SnSb2Te4 in R-3m, +1.5% uniaxial strain along [1-100], other dimensions held by r2SCAN+rVV10 → energy relative to the unstrained cell 1.688 meV/atom, uniaxial stress, positive in tension 1.112 GPa
FeGe2 in I4/mcm by r2SCAN → net magnetic moment 0.56 μB per atom
Na2SeO4 in Cmcm, +0.75% uniaxial strain along [010] by HSE06@PBE → computed band gap 5.49 eV
MgHg4SeTe4 in Imm2 by r2SCAN → formation energy -0.36 eV per atom
10H-SiC in P3m1 by GFN1-xTB (tight binding) → volume 11.3 Å³ per atom [measured: volume 10.34 Å³/atom (diffraction)]
C34H44 in P-1, under an applied pressure of 3 GPa by r2SCAN+D3(BJ) → volume 6.9 Å³ per atom [measured: C34H44 (P-1) at ambient pressure: volume 8.63 Å³/atom (223 K, diffraction)]
Tl2PbBr4 in C2/m by PET-OMAD-S (machine-learned potential) → volume 35.0 Å³ per atom
ordered Al0.75Ga0.25N in Pm-3m by TASK → onset of strong absorption (10 per μm) 7.017 eV, reflectance at 589 nm 13.51 %, refractive index at 589 nm 2.162, extinction coefficient at 589 nm 0.000, refractive index at 193 nm 2.631, extinction coefficient at 193 nm 0.049
Cu3AsSe4 in P-43m, under uniaxial strain of -3% in the [001] direction by PBEsol → volume 21.0 Å³ per atom
CrNiAl2 in P4/mmm by PBEsol (remark: without LO-TO splitting) → highest zone-center phonon frequency 340 cm⁻¹
HfTiC in P4/nmm by PET-MAD-S 1.6 (machine-learned potential) → volume 13.0 Å³ per atom
ZrTiVN3 in P3m1 by revTPSS → density of states within about 0.2 eV of the Fermi level 0.522 states/eV per atom
alpha-SnSe in Pnma, +6.75% shear strain between [100] and [001] by MS2 → mean electron effective mass 0.20 electron masses
NbCo2Ag in Fm-3m by LAK → computed band gap 0.00 eV
Nb4Pb3 in I4/mmm by rMS-RPBEl → density of states within about 0.2 eV of the Fermi level 0.660 states/eV per atom
Li7BiO6 in R3, lattice fixed to that of Li7NbO6 by PBEsol (remark: doubtful) → hole mass (harmonic mean over directions) 3.051 m_e